crystal	symmetry	observed	functional	calculated band-gap energy [eV]
CeHfSi2O8	I-4m2	-	DFT-HSE06	3.7
Na2BiSbO6	R3	-	DFT-HSE06	3.3
Mn11GaGe11O33(BO3)	P1	-	r2SCANh	1.8
Ni5Ba2RbGe5	P4/nmm	-	DFT-HSE06	0.0
γ-InSe	R3m	band gap 1.29 eV (γ)	G0W0 with spin-orbit coupling	1.4
CoCeSi2	Cmcm	-	DFT-r2SCAN	0.0
Al7BeMgLi3Sb4Te8	P1	-	r2SCAN+rVV10	1.6
Zr22UCaO24N16	P1	-	r2SCANh	2.8
Ir4CuSr5O18	P1	-	DFT-HSE06	2.0
AlReSi	I4mm	-	DFT-HSE06	0.8
Rb2MgS3	P-1	-	DFT-HSE06	3.3
Al2Hf12Ge26O84As2	P1	-	DFT-HSE06	4.3
TlInS2	I-42d	TlInS2 (layered, C2/c): band gap 2.28 eV (fundamental absorption edge)	evGW0	3.3
CuPtAs4	P21/c	-	DFT-r2SCAN	0.0
AgPH2S	P41	-	r2SCANh	2.7
Mg2Sr7Sb2Te6	P-3m1	-	DFT-HSE06	1.9
In3AgAs2Se2	P-4m2	-	DFT-HSE06	0.5
W2VNi3O12	P2/c	-	DFT-r2SCAN	0.4
Be4Mg3Te7	C2	-	G0W0 with spin-orbit coupling	3.3
Co4Fe3Mn	Im-3m	-	DFT-r2SCAN	0.0
Ga6Y17GdO36	Cm	-	DFT-HSE06	5.4
Be2CdHgTe4	I-4	-	DFT-HSE06	2.0
Hf4Y2BaSe12	C2/m	-	G0W0 with spin-orbit coupling	2.1
Na2SrGeSb2P6O24	C2/c	-	DFT-HSE06	5.1